DFT results

formula; space group; system; theory; remark; result; experiment
ordered W0.5Mo0.5S1.5Se0.5; No. 8; +3% biaxial strain in the (100) plane; r²SCAN+rVV10; -; average electron effective mass 0.49 mₑ; -
GaPb3; Fm-3m; -; GGA-PBEsol; -; average volume per atom 27.5 Å^3/atom; -
TiZrC2; P4/mmm; -; GGA-PBEsol; -; "electronic density of states near the Fermi level (within about 0.2 eV) 0.157 states/eV per atom; average Fermi velocity 4.976 10⁵ m/s"; -
SnSi2O6; No. 21; -; GGA-PBE; -; longest O–neighbour distance in the first coordination sphere 1.630 Å; -
Pt2CuIn; No. 123; -; GGA-PBE; -; "electronic density of states near the Fermi level (within about 0.2 eV) 0.254 states/eV per atom; average Fermi velocity 6.140 10⁵ m/s"; -
CaSnO2; R3m; -; MACE-MPA-0 (machine-learned potential); -; average volume per atom 17.2 Å^3/atom; -
SnWO5; Pmma; -2.4% biaxial strain in the (001) plane; GGA-PBE; -; calculated electronic band gap 0.00 eV; -
Ba3GeSe4; No. 221; -; GGA-PBEsol; -; elastic stiffness coefficient c44 13.48 GPa; -
Ti3Ga; No. 123; -; revPBE; doubtful: it includes the strain energy of another functional's geometry; formation energy -0.21 eV per atom; -
2H-ScCuO2; P63/mmc; +0.8% biaxial strain in the (0001) plane; rigid-ion Morse (force field); -; average volume per atom 12.9 Å^3/atom; unstrained ScCuO2 (P63/mmc): volume 12.78 Å³/atom (11 K, diffraction)
ordered Zn0.5Hg0.5Se0.5Te0.5; No. 156; -; Stillinger-Weber (force field); -; "elastic stiffness coefficient c44 20.18 GPa; Poisson's ratio (Hill) 0.328; longitudinal sound velocity vl (polycrystalline) 3.414 km s⁻¹; polycrystalline shear wave velocity 1.726 km s⁻¹; Debye temperature from elastic constants 189.3 K"; -
211 MAX phase Nb2AlC; -; -; PET-MAD-S 1.6 (machine-learned potential); -; average volume per atom 14.5 Å^3/atom; -
KScSn2O6; No. 38; at 10 GPa; GGA-PBEsol; -; calculated minimum vertical band gap 2.846 eV; -
orthorhombic BiNiO3; -; +3% biaxial strain in the (001) plane, other dimensions held; LDA; -; calculated electronic band gap 0.00 eV; unstrained BiNiO3 (triclinic distorted perovskite, P-1): band gap 1.1 eV (powder, soft X-ray emission and absorption)
Sc3AlO6; No. 146; -; HSE; -; calculated electronic band gap 6.18 eV; -
CoNiSi4; No. 166; +3% uniaxial strain along [0001]; r²SCAN; -; electronic density of states near the Fermi level (within about 0.2 eV) 0.172 states/eV per atom; -